Computed values

Crystal & Space group & System & Functional & Remark & Result & experiment \\
\hline
Ta₂LaTlO₇ & P4/mmm, no. 123 & - & SevenNet-l3i5 (machine-learned potential) & - & volume 15.7 Å³ per atom & - \\
rock-salt lanthanum monosulphide & - & 1.5 GPa & rSCAN & - & computed bandgap energy 0.00 eV & LaS (Fm-3m) at ambient pressure: band gap 0 eV (a metal, no gap) \\
PbSnPAs & R3m & on the lattice of PbSnPSb & PBE+D3(BJ) & - & lowest zone-center optical phonon frequency (negative if imaginary) 35.72 cm-1 & - \\
InSbPAs & Pmm2 & - & DFT-PBE & doubtful: it relaxed to a cell whose proportions differ from the given one's by over 8% & E_form 0.01 eV per atom & - \\
ZrHfGe₂O₈ & Cm, no. 8 & - & WC & doubtful: it includes the strain energy of another functional's geometry & E_form -2.55 eV per atom & - \\
AlGa₂As₃ & P3m1, no. 156 & - & DFT (LDA) & - & volume 22.2 Å³ per atom & - \\
Sn₃Ge₂Si & Cm, no. 8 & - & GFN1-xTB (tight binding) & - & shear modulus (VRH average) 21.24 GPa; E_Hill 57.57 GPa; VRH Poisson's ratio 0.355; theoretical Vickers hardness (H_v, empirical model) 3.208 GPa; longitudinal wave velocity of the polycrystalline aggregate 4.239 km/s; transverse sound velocity v_t of the polycrystalline aggregate 2.010 km/s & - \\
Zr₃Si₃N₈ & R-3m, no. 166 & - & BLYP & - & electron effective mass 0.55 m0 & - \\
HfTiV2O8 & P2 & - & DFT-PBEsol & - & cell parameter a 5.378 Å; length of lattice vector b 5.390 Å; unit cell dimension c 5.494 Å; volumetric mass density 5.448 g/cm^3; average nearest-neighbor distance 1.917 Å; β (conventional cell) 119.2 degrees & - \\
AlCuMn₂ & Pmmm, no. 47 & - & MACE-MPA-0 (machine-learned potential) & - & shear modulus (VRH average) 61.78 GPa; E_Hill 159.9 GPa; VRH Poisson's ratio 0.294; longitudinal wave velocity of the polycrystalline aggregate 5.760 km/s; transverse sound velocity v_t of the polycrystalline aggregate 3.111 km/s; Debye temperature Θ_D from the average sound velocity 439.3 K & - \\
trigonal tellurium & P3₂21, no. 154 & +1.6% uniaxial deformation along [11-20] & AM05 & doubtful: the gap is so narrow that the bands may be crossed or inverted & computed E_g^dir 0.102 eV & unstrained Te (P3121): band gap 0.32 eV (300 K, direct) \\
half-Heusler NiDySb & - & - & PBE+U & - & net magnetic moment μ 1.65 Bohr magnetons per atom & - \\
Sn₂Cu₃Ni₃ & Amm2, no. 38 & biaxially strained by -1.5% in the (001) plane & optB88-vdW & - & N(E) within ~0.2 eV of E_F 0.511 states/eV per atom & - \\
WTa₃ZrC₅ & Cm, no. 8 & biaxially strained by +0.75% in the (010) plane & MACE-MPA-0 (machine-learned potential) & - & volume 11.5 Å³ per atom & - \\
RuCo3Si4 & R3 & +3% biaxial strain in the (0001) plane, other dimensions held & DFT-PBE & - & average nearest-neighbor distance 2.340 Å; shortest center-to-vertex distance in the Co coordination polyhedron 2.316 Å; longest Co bond length in the first coordination shell 2.866 Å & - \\
Ti₃SrBa₂O₉ & Cmmm, no. 65 & uniaxial ε_[100] = +2.4%, ε_⊥ = 0 & DFT-PBEsol & - & orientationally averaged effective hole mass (harmonic average) 1.174 m0; E_strained − E_unstrained 6.744 meV per atom; uniaxial stress σ (positive in tension) 7.557 GPa & - \\
Hf3Si3P8 & Imm2 & - & PW91 & doubtful: it includes the strain energy of another functional's geometry & E_form -0.33 eV per atom & - \\
aluminum orthotantalate & Cmc2₁, no. 36 & using the ScTaO₄ cell parameters & r2SCANh & - & computed bandgap energy 4.85 eV & - \\
Sn₂AlLiO₆ & R3, no. 146 & biaxially strained by +2.4% in the (0001) plane & SevenNet-l3i5 (machine-learned potential) & - & volume 11.3 Å³ per atom & - \\
tetragonal potassium chlorostannate & - & -1.5% uniaxial deformation along [001] & DFT-r2SCAN & - & computed bandgap energy 3.20 eV & - \\
cubic BaTiO3 & Pm-3m & -3.6% uniaxial strain along [110] & DFT-r2SCAN & - & E_strained − E_unstrained 16.59 meV per atom; uniaxial stress σ (positive in tension) -11.80 GPa & - \\
Sn3SiO8 & Pmmm & Pmmm order with 0% unlike pairs & rigid-ion Morse (force field) & - & volume 11.1 Å³ per atom & - \\
SnSi₃C₄ & P-43m, no. 215 & +1% uniaxial deformation along [111] & DFT-PBEsol & - & computed E_g^dir 1.711 eV & - \\
hafnium(IV) silicate & C2, no. 5 & - & DFT-PBEsol & - & volume 20.0 Å³ per atom & HfSiO4 (I41/amd): volume 10.73 Å³/atom (diffraction) \\